Computed values

compound, space group, method, remark, result, measured
Ag1 N1 O4 Zn1, I-4, MACE-MPA-0 (machine-learned potential), without LO-TO splitting, highest phonon wavenumber at q = 0 (without LO–TO splitting) 762 cm-1, -
silicon phosphide, C2/m, r2SCAN+D4, -, computed direct band gap 1.329 eV, SiP (Cmc21): band gap = 1.71 eV